Q: What does PBE+D3(BJ) give for 2H-PbI2 (P-3m1)?
A: The volume per atom is 41.8 Å3/atom.
Measurements on PbI2 (P-3m1) find a volume of 41.79 Å³/atom (diffraction).

Task: estimate the SevenNet-l3i5 (machine-learned potential) result for monoclinic HfO₂.
Answer: volume per atom 11.7 Å3/atom
Experiment gives it a volume of 11.53 Å³/atom (diffraction).

Task: estimate the GGA-PBEsol result for Al1 As1 Ga1 Sb1 (No. 156).
Answer: volume per atom 25.7 Å3/atom

Task: estimate the GGA-PBEsol result for InGaAlAs3 (P63mc).
Answer: volume per atom 24.5 Å3/atom

Q: What does MACE-MPA-0 (machine-learned potential) give for Ag1 Ca1 Ge1 Y1 (No. 12)?
A: The volume per atom is 25.1 Å3/atom.

Q: What does r²SCAN give for ordered YbSe₀.₂₅S₀.₇₅ (No. 221)?
A: The volume per atom is 22.3 Å3/atom.

Task: estimate the PET-OMat-S (machine-learned potential) result for Al12 Cu1 Pt3 (No. 229).
Answer: volume per atom 15.1 Å3/atom

Q: What does GGA-PBE give for H8 La1 O8 Y7 (No. 99)?
A: The volume per atom is 13.0 Å3/atom.